DFT results

Task: estimate the G0W0@r²SCAN (with r²SCAN's spin-orbit coupling added) result for GaAl<sub>2</sub>Se<sub>3</sub> [#147].
Answer: calculated least direct gap by G0W0 with spin-orbit coupling 2.95 eV and calculated excess of the least direct gap over the band gap by G0W0 with spin-orbit coupling 0.37 eV

Q: What does r2SCAN give for HoIrSb [#189]?
A: The shear modulus is 60 GPa and the Young's modulus is 157 GPa.

Q: What does r²SCAN+rVV10 give for InAl<sub>2</sub>Sb<sub>3</sub> [#21]?
A: The static permittivity that screens a point charge is 12.8.

Task: estimate the r2SCAN result for TlBa<sub>2</sub>BiO<sub>6</sub> [#14].
Answer: density 8.20 g/cm³, energy above competing phases -24 meV/atom and cohesive energy 4.41 eV/atom

Task: estimate the r²SCAN+U result for the (001) surface of orthorhombic LaFeO3 [Pnma].
Answer: surface energy 1.26 J/m²

Q: What does r2SCAN give for CuSO<sub>3</sub>F [#12]?
A: The bulk modulus is 11 GPa.

Task: estimate the r2SCAN result for NbIrSn [F-43m].
Answer: energy of formation -0.65 eV per atom

Q: What does r²SCAN+U give for NiAl3V4O16 [P-1]?
A: The energy of formation is -2.50 eV per atom.

Task: estimate the r2SCAN result for NaTi<sub>4</sub>W<sub>18</sub>Bi<sub>4</sub> [#123].
Answer: bulk modulus 99 GPa

Task: estimate the r2SCAN result for Ti<sub>5</sub>Ta<sub>3</sub>Al<sub>2</sub>B<sub>8</sub>C<sub>2</sub> [#194] (species: O2).
Answer: energy given off on taking up O2 10.64 eV per molecule and mass that the first step takes up as O2 2.5 %

Task: estimate the r2SCAN result for Ti2WC3 [P-3m1].
Answer: volume 10.2 Å³ per atom

Q: What does r²SCAN+rVV10 give for Cu<sub>4</sub>Zr<sub>3</sub>Te<sub>6</sub> [#12]?
A: The energy of formation is -0.55 eV per atom.

Task: estimate the r²SCAN+U result for Gd<sub>2</sub>FeSbO<sub>7</sub> [#74].
Answer: energy of formation -2.75 eV per atom

Task: estimate the r2SCAN result for KLi<sub>5</sub>Nb<sub>6</sub>O<sub>12</sub> [#157].
Answer: density 5.56 g/cm³, energy above competing phases 21 meV/atom and cohesive energy 5.94 eV/atom

Q: What does r²SCAN+rVV10 give for Y5SiTe4 [I4/m]?
A: The energy of formation is -1.51 eV per atom.

Q: What does r2SCAN give for GdBiO3 [R-3]?
A: The largest atomic moment is 6.85 μB, the magnetisation is 0.00 T and the lead of parallel spins over the best other order is -3 meV per magnetic atom.

Task: estimate the RPBE result for PtZn<sub>3</sub> (111) [#221].
Answer: adsorption energy of H by RPBE -0.03 eV

Experiment gives Sc2Te3 (phase not stated) a density of 5.29 g/cm³ and a cohesive energy of 4.38 eV per atom (heats of formation).
Task: estimate the r²SCAN+rVV10 result for Sc<sub>2</sub>Te<sub>3</sub> [#163].
Answer: density 5.24 g/cm³ and cohesive energy 4.63 eV/atom

Q: What does HSE06 give for Na<sub>3</sub>BeZn<sub>2</sub>P<sub>3</sub> [#63]?
A: The calculated band gap is 2.15 eV.

Q: What does r2SCAN give for Ni<sub>6</sub>B<sub>5</sub> [#62]?
A: The net moment is 0.00 μB per atom.

Task: estimate the HSE06 result for GaAl7O12 [R-3].
Answer: calculated band gap 7.41 eV

Q: What does PBEsol give for YHfN<sub>2</sub> [#166]?
A: The shear modulus is 165 GPa and the Young's modulus is 398 GPa.

As measured, FeB2 (P6/mmm) has a volume of 8.12 Å³/atom (diffraction).
Q: What does r2SCAN give for FeB<sub>2</sub> [#62]?
A: The volume is 7.3 Å³ per atom.

Task: estimate the r2SCAN result for Sn3VMo3SbO16 [P21/m].
Answer: density 4.31 g/cm³ and cohesive energy 5.24 eV/atom

Q: What does HSE06 give for Ge<sub>3</sub>P<sub>2</sub>Se<sub>3</sub> [#160]?
A: The calculated least direct gap is 0.98 eV.

Q: What does HSEsol give for CuAg<sub>7</sub>In<sub>24</sub>As<sub>16</sub>Se<sub>16</sub> [#111]?
A: The calculated band gap is 0.48 eV.

Task: estimate the r²SCAN+rVV10 result for LuSbSe<sub>3</sub> [#15].
Answer: net moment 0.00 μB per atom

Task: estimate the r2SCAN result for NaPbBi7Si6O24 [P3].
Answer: shear modulus 33 GPa and Young's modulus 82 GPa

Q: What does r²SCAN+rVV10 give for K<sub>4</sub>Ba<sub>8</sub>SbAs<sub>3</sub>O<sub>4</sub> [#25]?
A: The energy of formation is -1.73 eV per atom.

Task: estimate the r2SCAN result for an AgInGeS4(001) slab [No. 62].
Answer: surface energy 0.37 J/m²

Task: estimate the r2SCAN result for Ti<sub>2</sub>Fe<sub>3</sub>Zn (02-21) [#164].
Answer: work function 3.39 eV

Task: estimate the HSE06 result for GeSi<sub>8</sub> [#11].
Answer: calculated least direct gap 1.29 eV and calculated band gap with spin-orbit coupling 1.21 eV